Calculations on tetragonal ordered CdS0.4Se0.6 (I4/mmm) (under uniaxial strain of -2.4% in the [001] direction) with r2SCAN yield a strain energy E_s of 4.575 meV/atom and a longitudinal stress in uniaxial tension (+) or compression (−) of -2.752 GPa.
With mBJ, we obtain for Cu2B2S3Se (Pc) a median optical excitation energy of 6.349 eV.
Calculations on tetragonal Pd3Y2Zn (P4/mmm) with PBEsol yield a calculated energy band gap of 0.0 eV.
With MS1, we obtain for PuSn2 (Cmmm) (remark: doubtful: it includes the strain energy of another functional's geometry) a heat of formation of -0.3 eV per atom.
Calculations on monoclinic TaInP2O8 (C2/m) with r2SCANh yield a calculated direct band gap of 3.921 eV and a median optical excitation energy of 9.033 eV.
With MEAM (force field), we obtain for Mn2Fe5Ni3 (P2/m) a volume of 12 Å³/atom.
Calculations on monoclinic AlSc4YN6 (P2/m) with r2SCAN yield a heat of formation of -1.9 eV per atom.
With r2SCAN+rVV10, we obtain for monoclinic Th2NAsO (P2/m) a ΔE vs. P3m1 order of 0.902 meV/atom.
Calculations on Ti5Ni4Pt (P4/mmm) with PBEsol (remark: without LO-TO splitting) yield a highest optical phonon frequency at Γ of 266 1/cm.
With MACE-MPA-0 (machine-learned potential), we obtain for tetragonal SnBe2GeAs4 (I-4) a compression modulus of 65 GPa.
Calculations on orthorhombic WGeO4 (Pnna) ((001) biaxial strain, ε = -1%) with r2SCAN yield a hole effective mass (harmonic mean over directions) of 3.277 m_0, a strain energy E_s of 1.835 meV/atom and a mean biaxial stress (tension positive) of -1.989 GPa.
In experiments on unstrained SbSeI (Pnma), the volume is 31.15 Å³/atom (diffraction). Calculations on orthorhombic SbSeI (Pnma) ((001) biaxial strain, ε = +1.5%) with LDA yield a volume of 30 Å³/atom.
With HSE06, we obtain for rhombohedral Sn3NO4F3 (R3) a calculated direct band gap of 2.957 eV.
Calculations on orthorhombic SnClI (Pnma) (uniaxial ε_[010] = +1%, ε_⊥ = 0) with r2SCAN+rVV10 yield a strain energy E_s of 0.240 meV/atom and a longitudinal stress in uniaxial tension (+) or compression (−) of 0.377 GPa.
As measured, Si2CN4 (Aea2) has a = 5.44, b = 13.58, c = 4.81 Å (powder, diffraction, on the paper's own axes). With HSE06, we obtain for orthorhombic Si2CN4 (Aea2) a lattice parameter along the a axis of 5.485 Å, a b-axis lattice constant of 13.90 Å, a c-axis length of 4.858 Å, a crystallographic density D_x of 2.227 g/cc, a mean distance to the closest neighbouring atom of 1.488 Å and a shortest Si–neighbor distance in the first coordination shell of 1.689 Å.
Calculations on rhombohedral GaTi2C (R3m) with r2SCAN yield a Θ_D (elastic) of 628.1 K.
With r2SCAN, we obtain for tetragonal NbTlNa2O4 (I-42m) a volume of 16 Å³/atom.
With r2SCAN+rVV10, we obtain for orthorhombic Cr2Te2ClI (Pmm2) (using the Cr2Se2ClI cell parameters) a density of electronic states g(E) within roughly 0.2 eV on either side of the Fermi level of 0.171 states/eV per atom, a spin polarization around the Fermi energy of 75.82 % and a maximum site-projected spin moment of 3.246 μ_B.
Calculations on cubic CdHg2La (Fm-3m) with PBEsol yield a compression modulus of 69 GPa.
With r2SCAN+D3(BJ), we obtain for orthorhombic N (Immm) (1.5 GPa) (remark: doubtful: two programs disagree under rev-vdW-DF2) a hole effective mass (harmonic mean over directions) of 4.054 m_0.
With WC, we obtain for tetragonal Al4Nb2Dy (I4/mmm) a density of electronic states g(E) within roughly 0.2 eV on either side of the Fermi level of 2.765 states/eV per atom, a spin polarization around the Fermi energy of -80.25 % and a maximum site-projected spin moment of 4.829 μ_B.
Calculations on tetragonal NaF5 (I4_1/amd) with optB88-vdW yield a hole effective mass (harmonic mean over directions) of 0.673 m_0.
Calculations on trigonal Pu2O2Se (P-3m1) with MACE-MPA-0 (machine-learned potential) yield a compression modulus of 106 GPa.
With r2SCAN, we obtain for tetragonal PbAgSeF (P4/nmm) ((001) biaxial strain, ε = +2%) a hole effective mass (harmonic mean over directions) of 0.590 m_0, a strain energy E_s of 3.772 meV/atom and a mean biaxial stress (tension positive) of 1.520 GPa.
With HSE06, we obtain for tetragonal Ca4Sb2S (I-42d) a lattice parameter along the a axis of 9.154 Å, a c-axis length of 9.526 Å, a crystallographic density D_x of 3.627 g/cc, a mean distance to the closest neighbouring atom of 2.976 Å, a shortest S–neighbor distance in the first coordination shell of 2.940 Å and a d_max from S to its first coordination shell of 2.940 Å.
With HSE06+D3(BJ), we obtain for triclinic C3I6 (P-1) an effective mass of electrons of 0.94 m_0.
With PBEsol, we obtain for monoclinic Sn2ZnO5 (C2/c) a heat of formation of -1.5 eV per atom.
Calculations on cubic IrMoTaMn (F-43m) with rVV10 yield a volume of 16 Å³/atom.
Calculations on tetragonal AlFe6Si (P4/mmm) with r2SCAN yield a volume of 12 Å³/atom.
With MACE-MPA-0 (machine-learned potential), we obtain for K2SrSb2O7 (I4/mmm) a lowest optical phonon frequency at Γ (imaginary shown as negative) of 92.52 1/cm.
Calculations on Cu6TiWSe8 (F-43m) with r2SCAN yield an effective mass of electrons of 0.99 m_0.
With rMS-RPBEl, we obtain for trigonal MnN2Se2 (P-3m1) a calculated energy band gap of 0.0 eV.